Computed values

antifluorite K2O [Fm-3m, no. 225] by AFQMC => bulk modulus 32 GPa
Tl2GeF6 [Fm-3m, no. 225] by PET-MAD-S 1.6 (machine-learned potential) => bulk modulus 22 GPa
TiNb2Ru6Al3 [Immm, no. 71] by DFT-PBEsol => bulk modulus 242 GPa
ordered Zr0.5Ti1.5NbSb [I4mm, no. 107] by PET-OMat-S (machine-learned potential) => bulk modulus 120 GPa
Mg3V2O8 [R-3m, no. 166] by PET-OMAD-S+D3(BJ) (machine-learned potential) => bulk modulus 126 GPa
Hf2ZrRu3Ge2Si [Amm2] by MACE-MPA-0 (machine-learned potential) => bulk modulus 213 GPa
Mo2Ga2C [P6_3/mmc, no. 194] by PET-MAD-S 1.6 (machine-learned potential) => bulk modulus 158 GPa [observed: bulk modulus 139 GPa (synchrotron X-ray diffraction in a diamond anvil cell)]
MgIn2Po4 [I-42m, no. 121] by PET-MAD-S 1.6 (machine-learned potential) => bulk modulus 22 GPa
KTlHgSnTe4 [I222] by DFT-PBEsol => bulk modulus 23 GPa
chalcopyrite AgGaSe2 by DFT-PBEsol => bulk modulus 62 GPa [observed: bulk modulus 59.8 GPa (chalcopyrite)]
Co3Cu3Ni2 [P2/m] by EAM (force field) => bulk modulus 159 GPa
TaAu5 [C2/m, no. 12] by DFT-PBEsol => bulk modulus 178 GPa
ScPd5Ag2 [I4/mmm, no. 139] by MACE-MPA-0 (machine-learned potential) => bulk modulus 117 GPa
ZrFeH [Pmma] by PET-OMat-S (machine-learned potential) => bulk modulus 129 GPa
La2Ru2Ga [C2/c, no. 15] by DFT-PBEsol => bulk modulus 99 GPa
ordered AgGe0.5Si0.5Te2 [Fmm2, no. 42] by DFT-PBEsol => bulk modulus 39 GPa
Pb7S5Se2 [P-1, no. 2] by DFT-PBEsol (remark: doubtful: it relaxed to a cell whose proportions differ from the given one's by over 8%) => bulk modulus 58 GPa
AgGaSeS [Pc, no. 7] by DFT-PBEsol => bulk modulus 65 GPa
Zn4CuAg3 [R-3m, no. 166] by DFT (r2SCAN) => bulk modulus 109 GPa
Rb2NaIrBr6 [P-3m1] by PET-OMAD-S+D3(BJ) (machine-learned potential) => bulk modulus 13 GPa
Mg2PtPd [Cmmm, no. 65] by hybrid DFT (HSE06) => bulk modulus 116 GPa
Pd2Au3In [Fddd, no. 70] by DFT-PBEsol => bulk modulus 168 GPa
ordered Sn1.5Ge1.5Cl8 [P1, no. 1] by rVV10 => bulk modulus 14 GPa
RbLi2SbBr6 [R-3, no. 148] by MACE-MPA-0 (machine-learned potential) => bulk modulus 15 GPa